First-principles data

compound  space group  system  theory  remark  result  observed
fcc Cu  -  -  DFT (PBE)  -  V/N 12.1 Å³/atom  volume 11.79 Å³/atom (293 K, diffraction)
RhPtAl2  P4/mmm  -  DFT (PBE)  -  density of states within about 0.2 eV of the Fermi energy 0.409 states/eV per atom; avg. Fermi velocity v_F 6.037 10⁵ m/s  -
LiMg2Pt  Fm-3m  (110) surface plane, 11.3 Å film  DFT (PBEsol)  -  workfunction 3.87 eV  -
SnPb4S3Te2  Cm  V_Pb^0 (site 2 of 4), 30-atom cell, from the pure elements  MACE-MPA-0 (machine-learned potential)  doubtful: it includes the strain energy of another functional's geometry  energy of formation 0.93 eV  -
Al4PAs2Sb  P-42m  Se_P, 1 in 8  DFT (PBE)  -  ΔE_sub 0.40 eV  -
KCdSb  P4/nmm  Ga_Cd, 1 in 8  DFT (PBE)  doubtful: it includes the strain energy of another functional's geometry  ΔE_sub 0.16 eV  -
CsRbSBr3I3  R3m  -  PET-MAD-S 1.6 (machine-learned potential)  -  elastic stiffness constant C44 4.70 GPa; ω_max(Γ) of the simulation cell 278.1 cm-1; formation energy referenced to the R3m phases of Cs2SBr3I3 and Rb2SBr3I3 0.787 meV per atom; VRH Poisson's ratio 0.276; longitudinal acoustic velocity (polycrystalline average) 2.083 km s⁻¹; polycrystalline transverse sound velocity 1.159 km s⁻¹  -
MgZn5O6  Cm  V_Zn^0 (site 4 of 5), 24-atom cell  DFT (PBE)  -  cell spin magnetic moment 1.968 μB; maximum spin magnetic moment on a single atom 0.335 μB  -
Sr2OS  R-3m  -  DFT (PBE)  -  unit-cell parameter a 3.965 Å; lattice constant c 19.72 Å; ρ_calc 4.144 g cm⁻³; mean distance to the closest neighbouring atom 2.764 Å; minimum nearest-neighbour distance 2.705 Å  -
OsO2  P42/mnm  Bi substituting for Os, 1 in 8  DFT (PBEsol)  -  density of states within about 0.4 eV of the Fermi energy 0.560 states/eV per atom  -
Ga2Al3As3Sb2  R3m  (11-20) surface plane, 4.2 Å film  DFT (PBE)  -  valence band maximum below the vacuum level 5.24 eV  -
CrFe2  P-3m1  (10-10) surface plane, 3.4 Å film  DFT (PBEsol)  doubtful  workfunction 4.66 eV  -
Fe3CoPdNi  Cm  (010) surface, 5.4 Å film  DFT (PBEsol)  -  workfunction 4.76 eV  -
Pd2Si  P-62m  (10-10) surface, 22.6 Å film  MACE-MPA-0 (machine-learned potential)  -  surface energy σ 1.42 J/m^2  -
CdZnBr4  C2/m  -  PBE+D3  doubtful  harmonic average of the effective mass of holes over crystal directions 1.285 m_0  -
CuCrO2  C2/m  neutral Cu vacancy, 32-atom cell  rSCAN  -  cell spin magnetic moment 0.985 μB; maximum spin magnetic moment on a single atom 2.811 μB  -
Mg6CoNi2  P2  -  MACE-MPA-0 (machine-learned potential)  -  bulk modulus 61 GPa  -
CoAl3  R-3m  -  EAM (force field)  -  elastic stiffness constant C44 41.15 GPa; VRH Poisson's ratio 0.309; longitudinal acoustic velocity (polycrystalline average) 5.503 km s⁻¹; polycrystalline transverse sound velocity 2.890 km s⁻¹; Debye temperature from elastic wave velocities 398.6 K  -
CoCuAl4  P4/mmm  V_Cu^0, 24-atom cell  DFT (PBE)  -  density of states within about 0.4 eV of the Fermi energy 0.466 states/eV per atom  -
MgSnCS  R3m  (11-20) surface plane, 5.7 Å film  HSE06 hybrid DFT  -  computed minimum direct band gap 0.858 eV  -
Hf2ZrTiO8  Pm  V_O^0 (next to 1 Ti), 24-atom cell, from the pure elements  MACE-MPA-0 (machine-learned potential)  -  energy of formation 5.46 eV  -
SnPt4Se10  C2/m  -  PBE+D3(BJ)  -  enthalpy of formation -0.38 eV per atom  -
SnGe2Si3N8  Pm  -  DFT (PBE)  doubtful: it includes the strain energy of another functional's geometry  enthalpy of formation -0.45 eV per atom  -
Hf2TiCN2  Imm2  -  PET-OMat-S (machine-learned potential)  -  bulk modulus 245 GPa  -